According to PBEsol, monoclinic CDP in P2$_1$/m, No. 11 (remark: without LO-TO splitting) has a highest phonon wavenumber at q = 0 (without LO–TO splitting) of 2527 1/cm. Experimentally, CsH2PO4 (P21) has a highest zone-centre phonon of 2680 cm⁻¹ (80 K, Raman).
At the LDA level, Hg$_3$S$_2$Se in I$\bar{4}$m2, No. 119 (remark: doubtful) shows an arithmetic mean of the Voigt and Reuss shear moduli of 14.50 GPa, an E$_{VRH}$ of 40.36 GPa, a C$_{11}$ of 89.13 GPa, a C$_{12}$ of 41.31 GPa, a C$_{13}$ of 56.92 GPa and a C$_{33}$ of 72.02 GPa.
According to r2SCAN, Al3Ga3N4As2 in P3m1 (remark: doubtful: it includes the strain energy of another functional's geometry) has an enthalpy of formation of -0.57 eV atom⁻¹.
According to PET-OMat-S (machine-learned potential), MnBi in P63/mmc has a cell volume per atom of 23.2 Å³/atom.
At the PBE level, Nb2RuIrO8 in Cmmm (+3% uniaxial strain along [010]) shows an a-axis lattice constant of 6.611 Å, a lattice parameter b of 6.873 Å, a length of lattice vector c of 6.187 Å, a calculated density of 7.172 g/cm³, a nearest-neighbor distance averaged over all atoms of 2.022 Å and a shortest center-to-vertex distance in the O coordination polyhedron of 2.005 Å.
At the PBE level, C15 CaPt$_2$ (at 1.5 GPa) shows an a-axis lattice constant of 7.682 Å, a calculated density of 12.61 g/cm³, a nearest-neighbor distance averaged over all atoms of 2.872 Å and an average of the 6 shortest interatomic distances from the Pt site of 2.716 Å. In the lab, CaPt2 (MgCu2 type, Fd-3m) at ambient pressure shows a = 7.625 Å.
According to r2SCAN, MgMn$_4$S$_6$ in R$\bar{3}$, No. 148 has a net magnetization of 0.05 μB per atom.
According to PBEsol, marcasite-type osmium diantimonide (-1% uniaxial strain along [100]) has an electron effective mass m* of 0.71 m_e.